According to PBE, LiInO2 [I41/amd] (+2% biaxial strain in the (001) plane) has a mean electron mass of 0.30 electron masses. According to SCAN, KTaO3 (potassium tantalum oxide) [Pm-3m, no. 221] (-1.2% biaxial strain in the (001) plane) has a mean electron mass of 0.41 electron masses. Experimentally, unstrained KTaO3 (perovskite, Pm-3m) has an electron mass of 0.8 m_e (density-of-states, Seebeck coefficient). At the PBEsol level, GaAl2P2As [P3m1, no. 156] shows a mean electron mass of 0.33 electron masses. According to PBEsol, alpha-boron (-2.4% biaxial strain in the (10-10) plane, other dimensions held) has a mean electron mass of 1.21 electron masses. Experiment gives unstrained B (β-rhombohedral, R-3m) an electron mass of 4.5 m_e. At the GLLB-SC level, carbon dioxide-V shows a mean electron mass of 1.07 electron masses. According to LAK, CdTe (cadmium telluride) (at 4.5 GPa) has a mean electron mass of 0.11 electron masses. In the lab, CdTe (cubic, F-43m) at ambient pressure shows an electron mass of 0.096 m_e. According to PBE+D4, NaInO2 (sodium indate) [R-3m, no. 166] has a mean electron mass of 0.27 electron masses. At the r²SCAN+rVV10 level, B2PN [Cm, no. 8] (remark: doubtful) shows a mean electron mass of 0.42 electron masses. At the LDA level, In2AlPAs2 [I-4m2, no. 119] shows a mean electron mass of 0.04 electron masses. According to optB88-vdW, zinc-blende ZnS [F-43m] (+1.5% biaxial strain in the (001) plane) has a mean electron mass of 0.16 electron masses. As measured, unstrained ZnS (F-43m) has an electron mass of 0.2 m_e (infrared cyclotron resonance in pulsed fields). At the WC level, half-Heusler TiNiSi shows a mean electron mass of 0.85 electron masses. At the PBEsol level, fluorite CdF2 [Fm-3m] (at 10 GPa) shows a mean electron mass of 0.38 electron masses. In the lab, CdF2 (Fm-3m) at ambient pressure shows an electron mass of 0.4 m_e. According to PBEsol, PbBrCl [P4/nmm] (remark: doubtful) has a mean electron mass of 0.46 electron masses. At the PBEsol level, alpha-aluminium hydride shows a mean electron mass of 0.32 electron masses. At the PBE level, zinc-blende Si0.5Ge0.5 [F-43m, no. 216] (-1% biaxial strain in the (001) plane) shows a mean electron mass of 0.27 electron masses. According to PBE, ZnTe [F-43m] (-1.5% biaxial strain in the (110) plane, other dimensions held) has a mean electron mass of 0.10 electron masses. In the lab, unstrained ZnTe (F-43m) shows an electron mass of 0.13 m_e.